Calculated properties

Task: estimate the LDA result for Y₂HfSiO₇ in Cm, monoclinic (uniaxial [001] strain of -0.5%).
Answer: energy relative to the unstrained cell 0.103 meV/atom and uniaxial stress, positive in tension -0.478 GPa

In the lab, Rb (Im-3m) shows a density of 1.53 g/cm³ (at STP).
Q: What does PBE give for elemental rubidium in I4₁/amd, tetragonal?
A: The lattice constant a is 4.732 Å, the lattice constant c is 17.09 Å, the density is 1.483 g/cm³, the mean distance to the nearest neighbour is 4.732 Å and the shortest distance from Rb to another atom is 4.732 Å.

Task: estimate the revTPSS result for cubic lead zirconium oxide in Pm3̄m, cubic (relaxed from Pm-3m).
Answer: theoretical band gap 2.4 eV

Q: What does PBE give for SnSi₂O₆ in C222, orthorhombic?
A: The volume is 17 Å³ per atom.

Q: What does PBEsol give for ordered InP₀.₅Sb₀.₅ in P3m1, trigonal?
A: The energy of formation is -0.1 eV per atom.

Task: estimate the r2SCAN result for LaBi₂O₄Cl in P4/mmm, tetragonal (shear strain of +2.25% between the [110] and [001] directions).
Answer: hole mass (harmonic mean over directions) 1.048 m_e, energy relative to the unstrained cell 0.372 meV/atom and shear stress 0.301 GPa

Task: estimate the PBE result for WSiC₂ in P6₃mc, hexagonal.
Answer: lattice constant a 3.108 Å, lattice constant c 11.26 Å, density 8.316 g/cm³, mean distance to the nearest neighbour 1.940 Å, shortest distance from Si to its first shell of neighbours 1.883 Å and longest distance from Si to its first shell of neighbours 1.959 Å

When unstrained HfO2 (monoclinic, P21/c) is measured, the smallest direct gap is 5.61 eV (powder, 300 K, diffuse reflectance).
Q: What does GW (G₀W₀@PBE) give for rutile hafnium dioxide ((001) plane strained biaxially by +1.6%)?
A: The theoretical smallest direct gap is 5.645 eV.

Task: estimate the PBE result for TiWCo₄ in F4̄3m, cubic ((111) plane strained biaxially by +1.5%).
Answer: net moment 0.3 μB per atom

Q: What does rev-vdW-DF2 give for In₃B₃N₅P in P6̄m2, hexagonal?
A: The density is 4.586 g/cm³, the mean distance to the nearest neighbour is 1.915 Å, the lattice constant a is 3.228 Å, the lattice constant c is 19.18 Å and the mean distance from the In site to its 3 nearest neighbours is 1.966 Å.

Q: What does r2SCAN give for Hf₆CN₃ in Pm, monoclinic ((100) plane strained biaxially by +0.75%)?
A: The longest distance from Hf to its first shell of neighbours is 2.304 Å and the strain normal to the (100) plane is -0.333 %.

Q: What does PBEsol give for Au2CuSn3 in R-3c (at 3 GPa) (remark: doubtful: the average over energy may be far from the value at the Fermi level itself, and can even change the other way)?
A: The density of states within about 0.4 eV of the Fermi level is 0.338 states/eV per atom.

Q: What does PET-OMat-S (machine-learned potential) give for Heusler MnRu₂Si in Fm3̄m, cubic?
A: The volume is 13 Å³ per atom.

Q: What does PET-OMat-S (machine-learned potential) give for Al2SbCl in R-3m (remark: without LO-TO splitting)?
A: The top optical phonon is 230 cm⁻¹.

Task: estimate the RPBE result for Y₂Sc₂InN₅ in R3m, rhombohedral.
Answer: mean electron mass 0.34 electron masses

Q: What does MACE-MPA-0 (machine-learned potential) give for Ti3Ta3Al2C4 in P3m1?
A: The shear modulus (Hill average) is 135.0 GPa, the Young's modulus (Hill average) is 333.1 GPa, the elastic constant C11 is 396.9 GPa, the elastic constant C12 is 122.1 GPa, the elastic constant C13 is 122.3 GPa and the elastic constant C33 is 350.2 GPa.